Calculated properties

crystal; space group; system; measured; functional; remark; calculated energy band gap [eV]
Br2CsK; Fm-3m; on the lattice of RbKBr2; -; HSE06; -; 5.52
platinum monoboride; I4_1/amd; -; -; HSE06; -; 0.00
calcium metatantalate; C2/m; -; CaTa2O6 (phase not stated): band gap 4.0 eV; PBEsol+U; -; 4.11
Ge4Pb5Si3; P3m1; on the lattice of Sn5Ge4Si3; -; rev-vdW-DF2; -; 0.00
In3AlAs3Sb; Pm; -; -; B1WC; -; 0.28
B4Ni2Ta; Immm; -; -; SCAN+rVV10; -; 0.00
CsTlTiF6; P312; -; -; HSE06; -; 5.26
3R-MoS2; R3m; at 2 GPa; -; DD-RSH-CAM; -; 1.25
HfOZr; P3m1; +1.2% shear strain between [0001] and [1-100]; -; OFR2; -; 0.00
SrMn2Sb2; I4/mmm; at 0.5 GPa; -; HSE06; -; 0.63
Ge2Si2Sn; Imm2; -; -; HSE06; -; 0.54
CuInSSe; I212121; -; CuInSSe (alloy, I-42d): band gap 1.2 eV; HSE06; -; 0.98
Au2BaCa; P4/mmm; -; -; HSE06; -; 0.00
InLi2Pd; F-43m; -; -; r2SCAN+rVV10; -; 0.00
CuInAl3GaO8; R3m; -1.5% biaxial strain in the (0001) plane, other dimensions held; -; LDA; doubtful: the gap is so narrow that the bands may be crossed or inverted; 0.09
AgNRuSr2; P4/mmm; -; -; r2SCAN+SOC; -; 0.00